First-principles data

Q: What does r2SCAN+rVV10 give for PbThBr6 [R-3]?
A: The heat of formation is -1.58 eV/atom.

Task: estimate the DFT (r2SCAN) result for Li2ZrWO6 [R3].
Answer: shear modulus G 77.8 GPa and Young's modulus E 192 GPa

Q: What does r2SCAN+U give for orthorhombic NaFeO<sub>2</sub> (sodium ferrite) [#20]?
A: The net magnetization is 0.00 Bohr magnetons per atom.
Experimentally, NaFeO2 (R-3m) has a saturation moment per atom of 1.25 μB (in a saturating field, pulsed-field magnetization to 25 T).

Q: What does r2SCAN+U give for perovskite InCrO<sub>3</sub>?
A: The net magnetization μ_0M due to spin canting is 12.1 mT.

Q: What does a learned potential, quasi-harmonic to first order, on a structure that the potential relaxed and DFT didn't give for defect chalcopyrite cadmium indium telluride?
A: The average linear thermal expansion coefficient at 300 K (machine-learning potential) is 8.6 ppm/°C, the MLIP-predicted mean CLTE, 300 K to 1000 K is 8.8 ppm/°C, the thermodynamic Grüneisen parameter at 300 K computed with a machine-learned interatomic potential is 0.67, the α<sub>V</sub> K<sub>T</sub> (300 K, ML potential) is 0.79 MPa/K, the linear thermal expansion coefficient along the a axis at 300 K from a machine-learning potential is 9.3 ppm/°C and the b-axis CTE at 300 K (ML potential) is 9.3 ppm/°C.

Q: What does DFT (PBE) give for Er2Si2O7 [C2/m]?
A: The average volume per atom is 13.1 Å³/atom.
Experiment gives Er2Si2O7 (P21/c) a volume of 12.69 Å³/atom (diffraction).

Task: estimate the DFT (r2SCAN) result for stannite-type copper manganese tin sulfide.
Answer: spin polarisation of the current along its most favourable direction 0.0 %, maximum altermagnetic spin splitting 0.00 eV and average altermagnetic (AM) splitting of opposite-spin bands 0.000 eV

Task: estimate the r2SCAN+rVV10 result for LiEuBi [Pnma].
Answer: average volume per atom 27.1 Å³/atom

Q: What does DFT (r2SCAN) give for orthorhombic KZnMnF<sub>6</sub> [#70]?
A: The heat of formation is -2.82 eV/atom.

Task: estimate the hybrid DFT (HSE06) result for SO3 [Pna21].
Answer: theoretical VBM–CBM gap 7.13 eV

Task: estimate the r2SCAN+U result for monoclinic Li<sub>3</sub>Fe<sub>2</sub>Cr<sub>2</sub>O<sub>8</sub> [#12].
Answer: heat of formation -2.05 eV/atom

Q: What does DFT (r2SCAN) give for Zr2Al3C4 [P-6m2]?
A: The bulk modulus is 194 GPa.
In experiments on Zr2Al3C4 (P63mc), the bulk modulus is 195 GPa (ceramic).

Q: What does DFT (r2SCAN) give for KLiMnO2 [C2/m]?
A: The average volume per atom is 13.2 Å³/atom.

Q: What does r2SCAN+U give for Li2AlCrO4 [R-3m]?
A: The energy lowering from the most stable collinear to a spiral spin structure is 1.9 meV per magnetic atom, the spin-spiral rotation angle per unit length is 422 ° per nm, the spin-spiral period is 9 Å and the angular deviation δθ from collinearity for the nearest twisted spin pair in the magnetic spiral is 60 degrees.

Q: What does DFT (r2SCAN) give for TmHg3 [P63/mmc]?
A: The N<sub>d</sub>(E<sub>F</sub>) of Tm is 1.04 per eV per Tm atom.

Q: What does DFT (r2SCAN) give for rhombohedral Rb<sub>2</sub>Au<sub>3</sub> [#166]?
A: The calculated density is 8.56 g/cm^3, the crystal binding energy relative to isolated atoms is 2.64 eV/atom and the density of states at the Fermi energy is 0.289 per eV per atom.

Q: What does r2SCAN+rVV10 give for orthorhombic RbFeSeBr<sub>2</sub> [#57]?
A: The calculated density is 3.95 g/cm^3, the decomposition energy (negative if stable) is 52 meV atom⁻¹ and the crystal binding energy relative to isolated atoms is 3.36 eV/atom.

Q: What does DFT (r2SCAN) give for Mn2NiPt [Pmmm]?
A: The maximum on-site magnetic moment is 3.81 μB, the μ<sub>0M</sub> is 0.00 T, the magnitude of the spin polarization at the Fermi level is 0.0 % and the ferromagnetic stabilization energy relative to the lowest competing magnetic order is -90 meV per magnetic atom.

Task: estimate the hybrid DFT (HSE06) result for Cs2BaOsO6 [Fm-3m].
Answer: theoretical VBM–CBM gap 2.28 eV

Task: estimate the r2SCAN+rVV10 result for orthorhombic FeThS<sub>3</sub> [#63].
Answer: heat of formation -1.59 eV/atom

Task: estimate the hybrid DFT (HSE06) result for hexagonal LiZnSb [P63mc].
Answer: theoretical smallest valence-to-conduction band separation at the same k-point 1.07 eV

Task: estimate the DFT (PBE) result for orthorhombic Ba(OH)<sub>2</sub>·H<sub>2</sub>O [#26].
Answer: average volume per atom 11.3 Å³/atom

Q: What does hybrid DFT (HSE06) give for monoclinic Rb<sub>2</sub>Al<sub>2</sub>Se<sub>3</sub>S [#8]?
A: The theoretical VBM–CBM gap is 3.94 eV.

Q: What does DFT (PBEsol) give for monoclinic LiZn<sub>2</sub>BO<sub>4</sub> [#7]?
A: The heat of formation is -1.95 eV/atom.

Task: estimate the DFT (PBE) result for orthorhombic La<sub>3</sub>Ni<sub>3</sub>SiP<sub>2</sub> [#63].
Answer: net magnetization 0.00 Bohr magnetons per atom

Q: What does DFT (r2SCAN) give for La2CrO6 [I-42m]?
A: The heat of formation is -2.97 eV/atom.

Q: What does DFT (PBE) give for orthorhombic WC (tungsten monocarbide) [#51]?
A: The calculated density is 11.94 g/cm^3, the crystal binding energy relative to isolated atoms is 7.40 eV/atom and the density of states at the Fermi energy is 0.39 per eV per atom.
As measured, WC (P-6m2) has a density of 15.7 g/cm³ (pore-free) and a cohesive energy of 376 kcal/mol.

Q: What does r2SCAN+U+rVV10 give for LiMnRuBr6 [P-31c]?
A: The maximum on-site magnetic moment is 4.56 μB, the μ<sub>0M</sub> is 0.00 T and the ferromagnetic stabilization energy relative to the lowest competing magnetic order is -2 meV per magnetic atom.

Q: What does DFT (r2SCAN) give for rhombohedral Fe<sub>3</sub>Al<sub>2</sub> [#166]?
A: The average volume per atom is 12.3 Å³/atom.

Q: What does DFT (r2SCAN) give for monoclinic GdAuS<sub>2</sub> [#12]?
A: The calculated density is 6.37 g/cm^3, the decomposition energy (negative if stable) is 60 meV atom⁻¹ and the crystal binding energy relative to isolated atoms is 4.79 eV/atom.

Task: estimate the DFT (r2SCAN) result for tetragonal Pt<sub>5</sub>AuO<sub>8</sub> [#115].
Answer: net magnetization 0.06 Bohr magnetons per atom

Q: What does DFT (r2SCAN) give for cubic PtZn [#221] (without spin polarization)?
A: The average volume per atom is 14.1 Å³/atom.
In experiments on PtZn (P4/mmm), the volume is 14.40 Å³/atom (diffraction).